DFT results

- CaTa2O6 (P42/mnm), (100) surface, 9.8 Å film: GGA-PBE average nearest-neighbor distance 1.967 angstrom, slab thickness d between the centres of the outermost atoms 9.742 angstrom, minimum interatomic distance 1.814 angstrom
- zinc selenide (I4̄m2, No. 119), point defect Hᵢ (q = 0), biaxial ε_∥ = +1.2% on (001), 32 atoms/cell: GGA-PBEsol calculated largest gap near E_F 0.996 eV, calculated energy gap between occupied and unoccupied states 0.000 eV [lab value: undoped ZnSe (F-43m): band gap = 2.67 eV (300 K, direct)]
- β-HgS (F-43m), (110) surface, 10.4 Å film: MACE-MPA-0+D3(BJ) (machine-learned potential) surface formation energy 0.36 J m⁻²
- Ca₂GaSb (010) surface (Amm2, No. 38), film thickness 4.6 Å: PBE+D4 WF 3.00 eV
- germanium disulfide-II (110) surface, film thickness 11.8 Å: PBEsol+D3(BJ) ionisation energy 6.63 eV
- FeCo₃ (100) surface (P2/m, No. 10), film thickness 8.4 Å: GGA-PBEsol WF 4.47 eV
- chalcopyrite BeGeAs₂: GGA-PBEsol average volume per atom 19.6 Å³ per atom
- LaPdRuSn₂ (100) surface (I4̄m2, No. 119), film thickness 8.9 Å: GGA-PBE average nearest-neighbor distance 2.676 angstrom, slab thickness d between the centres of the outermost atoms 7.187 angstrom, minimum interatomic distance 2.551 angstrom
- CdZnCl₄ (C2/m, No. 12): PBE+D3(BJ) lattice parameter a 11.88 angstrom, lattice parameter b 3.695 angstrom, c-axis length 6.464 angstrom, crystal density 3.809 g/cc, average nearest-neighbor distance 2.512 angstrom, β angle of the conventional unit cell 100.9 deg
- Al₂GeSiO₇ (010) surface (Cm, No. 8), film thickness 7.8 Å: r²SCAN E_vac − E_CBM 4.05 eV
- GeSn3O8 (P2/m): SevenNet-l3i5+D3(BJ) (machine-learned potential) enthalpy of formation -1.71 eV/atom
- BiInSb2Te6 (Cm), sheet, 2 layers: PBE+D3(BJ) (remark: doubtful) ionisation energy 5.02 eV
- In₄Se₃S (C2/m, No. 12): r2SCAN+D3(BJ) enthalpy of formation -0.68 eV/atom
- rutile hafnium oxide: HSE06@PBE calculated minimum direct band gap 5.839 eV [lab value: HfO2 (monoclinic, P21/c): smallest direct gap = 5.61 eV (powder, 300 K, diffuse reflectance)]
- Rb₂O₆IBr (R3m, No. 160): GGA-PBEsol average volume per atom 18.0 Å³ per atom
- calcium hydride fluoride (110) surface (F4̄3m, No. 216), film thickness 9.5 Å: GGA-PBEsol ionisation energy 4.77 eV
- rock-salt niobium carbide (Fm3̄m, No. 225): LDA (remark: doubtful: it includes the strain energy of another functional's geometry) enthalpy of formation -0.62 eV/atom [lab value: formation enthalpy = -33.6 kcal/mol (cubic)]
- In2Ga3As4Sb (R3m): PET-OMAD-S (machine-learned potential) enthalpy of formation -0.21 eV/atom
- PtSeTe (P3m1, No. 156), sheet, 3 ML: PBE+D3(BJ) mean density of states in a window of roughly ±0.2 eV centred on E_F 0.269 states/eV per atom
- Hf₈Zr₄Al₃Ga (Fmm2, No. 42): LDA average volume per atom 19.6 Å³ per atom
- NaSn₂As₂ (R3̄m, No. 166), point defect Ge_As, 1 of 14 replaced: GGA-PBEsol mean density of states in a window of roughly ±0.4 eV centred on E_F 0.302 states/eV per atom
- Sn₄S₅Se₃ (Pm, No. 6), point defect V_Se (q = 0) (site 1 of 3), 24-atom simulation cell: PBE+D3(BJ) average outward movement of the atoms coordinating the defect site 0.017 angstrom, maximum host-atom displacement 0.623 angstrom
- BaRhAgAs₂ (100) surface (I4̄m2, No. 119), film thickness 4.4 Å: GGA-PBEsol WF 4.34 eV
- δ-molybdenum mononitride (P6₃mc, No. 186), substitutional vanadium on the molybdenum site (site 2 of 2), 1 of 16 replaced: GGA-PBEsol lattice parameter a 5.669 angstrom, c-axis length 5.608 angstrom, mean dopant–neighbour distance over the 6 closest atoms 2.112 angstrom, atomic volume change ΔΩ/Ω_0 -0.839 %
- Mo₃CP₂ (101̄0) surface (R32, No. 155), film thickness 6.2 Å: GGA-PBEsol mean density of states in a window of roughly ±0.2 eV centred on E_F 0.664 states/eV per atom
- Ga₂TeSe (P3̄m1, No. 164), sheet, 1L: LDA (remark: doubtful) E_vac − E_CBM 4.31 eV
- PtNiSi₂ (100) surface (Pmn2₁, No. 31), film thickness 7.0 Å: LDA WF 5.09 eV
- HfZrVN₃ (P3m1, No. 156), point defect W_Zr, 1 of 4 replaced: GGA-PBEsol degree of spin polarisation around E_F -2.04 %, total spin magnetic moment of the cell 0.388 μ_B, largest local spin magnetic moment μ_spin 0.484 μ_B
- NiCuAl3 (P3m1), (11-20) surface, 4.1 Å film: LDA WF 4.84 eV
- GST124 (101̄1) surface (R3̄m, No. 166), film thickness 7.3 Å: GGA-PBE (remark: doubtful: it includes the strain energy of another functional's geometry) surface formation energy 0.22 J m⁻²
- HfZr₂TiO₈ (I4̄, No. 82), point defect Tiᵢ (q = 0), 24-atom supercell, referenced to the pure elements: LDA (remark: doubtful: it includes the strain energy of another functional's geometry) formation enthalpy 0.43 eV
- Cd₆Zn₄S₆Te₃Se (P1, No. 1): GGA-PBEsol (remark: doubtful) directional harmonic mean hole mass ⟨1/m_h*⟩⁻¹ 0.213 mₑ